First-principles data

ZnSb2 [I-42d, tetragonal] by HSE06 hybrid DFT => theoretical Eg^dir 1.02 eV
Hf2ReH [Immm, orthorhombic] by rev-vdW-DF2 => ΔEf -0.10 eV atom⁻¹
AgInSnSe4 [I-4], bands: hse06, direction: fastest, kelvin: 300, field: 100, length: 50, deformation: 0.65 by ensemble Monte Carlo (on r2SCAN's valleys corrected by HSE06, with an input set by hand) (remark: with an input chosen by hand) => electron v_avg from x = 0 to 50 nm under an applied field of 100 kV/cm 2.85 10⁷ cm/s, Monte Carlo electron mobility along the field 760 cm2/V·s
Li6MgCl8 [P-42m] by r2SCAN meta-GGA => bulk elastic modulus 21 GPa
Ga2SiAs [P-4m2, tetragonal] by r2SCAN meta-GGA => G 27 GPa, modulus of elasticity 72 GPa
VIrGe [F-43m, cubic] by HSE06 with spin-orbit coupling where it matters, over all directions => electron effective mass 0.60 m_e
Cs3Bi2NbV2O12 [Cc], temperature: 300 by r2SCAN meta-GGA => κph ∥ c (300 K, BTE, r2SCAN) 0.77 W/(m K)
Ge7AsTe6 [R-3] by revTPSS => magnetic moment 0.00 μ_B/atom
LaTa2O6 [P4/mmm] by r2SCAN meta-GGA => absolute reflectance anisotropy between polarizations at 633 nm 1 points
LaAl2Si2 [P-3m1, trigonal] by r2SCAN meta-GGA => ΔEf -0.46 eV atom⁻¹
ThGeO4 [I41/amd] by HSE06 hybrid DFT => ΔEf -2.90 eV atom⁻¹
Gd2O3 (gadolinium oxide) [C2/m, monoclinic] by HSE06 hybrid DFT => theoretical energy band gap 5.41 eV [experimental value: Gd2O3 (Ia-3): band gap 5.3 eV (approximate)]
LiMnAg [P4/nmm] by r2SCAN meta-GGA => magnetic moment 0.00 μ_B/atom
RuZn5 [Immm, orthorhombic] by r2SCAN meta-GGA => crystallographic density Dx 8.71 g/cm³, energy above the lowest-energy combination of other phases 29 meV per atom, energy of cohesion 2.40 eV atom⁻¹, N(EF) 0.31 per eV per atom
Li3YAs2 [P-3m1] by r2SCAN meta-GGA => G 50 GPa, modulus of elasticity 116 GPa
Hf3V4O16 [I-42d, tetragonal] by r2SCAN+U => ΔEf -2.90 eV atom⁻¹
Cs2Au3Br [P-3m1, trigonal] by r2SCAN meta-GGA => lowest plasma energy Ep over electric-field directions 0.31 eV, ratio of the two largest principal plasma energies (smaller/larger) 1, solar absorptivity of a planar surface 50 %, light transmittance τv of a layer of thickness 10 nm under daylight illumination 77 %, Q_LSP (−ε′/ε″) at 633 nm 0.10, 633 nm reflectivity 46 %
La2ZrS5 [Pnma, orthorhombic] by r2SCAN+rVV10 => average volume per atom 21.9 Å³ per atom [experimental value: volume 21.71 Å³/atom (100 K, diffraction)]
Pd5Cu2In2 [P4/mmm] by r2SCAN meta-GGA => bulk elastic modulus 155 GPa
MgWO4 (magnesium tungstate) [P-1, triclinic] by r2SCANh => magnetic moment 0.00 μ_B/atom
TaCo4Ga3 [I4/mmm, tetragonal] by r2SCAN meta-GGA => average volume per atom 12.3 Å³ per atom
ZnGeN2 [I-42d], temperature: 300, mass of: Zn, mass: 40.0 by Boltzmann equation in r2SCAN, with Zn's mass set to 40 => r2SCAN Boltzmann-transport lattice thermal conductivity κ_lat at 300 K, averaged over x, y and z, with the mass of one element artificially changed 79.00 W/(m K), largest eigenvalue of κ_lat (r2SCAN, phonon BTE, T = 300 K, one element's mass altered) 89.48 W/(m K), minimum over directions of the lattice thermal conductivity κl at 300 K from r2SCAN Boltzmann transport with mass substitution on one element 73.76 W/(m K), κ_lat anisotropy ratio (max/min) at 300 K from the r2SCAN phonon BTE with mass substitution on a single element 1.21, mean phonon thermal conductivity of the isotopically pure crystal at 300 K from the Boltzmann transport equation in r2SCAN, with the mass of one element altered 86.89 W/(m K), r²SCAN BTE mode-averaged phonon linewidth normalized by frequency at 300 K with mass substitution on one element 0.65 %
Ti2Nb3W5Si8N22 [P-6m2] by r2SCAN meta-GGA => magnetic moment 0.00 μ_B/atom
sulvanite-type copper tantalum selenide by a fit to the RPA's screening (on r2SCAN's bands) => range-separation parameter of the model dielectric function 1.26 Å⁻¹